First-principles data

AM05 predicts that MgLa$_{2}$GaN (P4/mmm, #123) (remark: without LO-TO splitting) has a highest zone-center phonon frequency of 474 cm⁻¹. As measured, unstrained Li (Im-3m) has a plasma energy of 6.4 eV (by fitting optical data). OFR2 predicts that body-centered cubic Li (-2.4% [001] uniaxial strain) has a density of states within about 0.2 eV of the Fermi level of 0.470 states/eV per atom, a mean Fermi velocity of 8.477 10⁵ m/s, a Drude plasma energy (mean over directions) of 6.841 eV, a Drude plasma energy (in the basal plane) of 6.828 eV, a Drude plasma energy (along c) of 6.868 eV and a resistivity times mean free path, ρλ (mean over directions) of 9.201 10⁻¹⁶ Ω m². HLE16 gives Pb2Hg3Te5 (I-4m2) a mean electron effective mass of 0.56 electron masses. DFT-HSE06 gives CaNbB$_{4}$ (P6/mmm, #191) a density of states within about 0.2 eV of the Fermi level of 0.308 states/eV per atom, a shear modulus (Hill average) of 195.3 GPa, a Young's modulus (Hill average) of 439.8 GPa, an elastic constant C11 of 520.8 GPa, an elastic constant C12 of 56.07 GPa and an elastic constant C13 of 61.92 GPa. r2SCAN+rVV10 gives Sc$_{2}$RhZn (P4/mmm, #123) a volume of 17.3 Å³ per atom. DFT (LDA) predicts that AgIn3As2Se2 (P-4m2) (remark: without LO-TO splitting) has a highest zone-center phonon frequency of 229 cm⁻¹. r2SCAN+D3(BJ) gives Cu2InAlOSe3 (P1) (remark: doubtful: it includes the strain energy of another functional's geometry) a formation energy of -0.82 eV per atom. As measured, YZn5 (P6/mmm) has a volume of 17.00 Å³/atom (diffraction). DFT-HSE06 predicts that YZn$_{5}$ (F$\bar{4}$3m, #216) has a volume of 17.7 Å³ per atom. rSCAN predicts that AgCu$_{2}$Al$_{4}$ (I4/mmm, #139) (constrained to the RhCu$_{2}$Al$_{4}$ lattice) has a density of states within about 0.2 eV of the Fermi level of 0.249 states/eV per atom. MS0 predicts that Th3Te3H3IBr2 (Cm) has a computed band gap of 2.15 eV. DFT-r2SCAN predicts that HfTaAl$_{2}$ (Cmmm, #65) (constrained to the TiTaAl$_{2}$ lattice) has a density of states within about 0.2 eV of the Fermi level of 0.476 states/eV per atom, a mean Fermi velocity of 5.809 10⁵ m/s, a Drude plasma energy (mean over directions) of 5.998 eV and a resistivity times mean free path, ρλ (mean over directions) of 9.791 10⁻¹⁶ Ω m². Experiment gives unstrained BaSiN2 (Cmce) an optical gap of 4.1 eV (roughly, at an unstated temperature). GW (G₀W₀@r2SCAN) predicts that BaSiN$_{2}$ (I$\bar{4}$2d, #122) (ε$_{biax}$ = +2.4% in the (110) plane) has a computed smallest direct gap of 3.751 eV.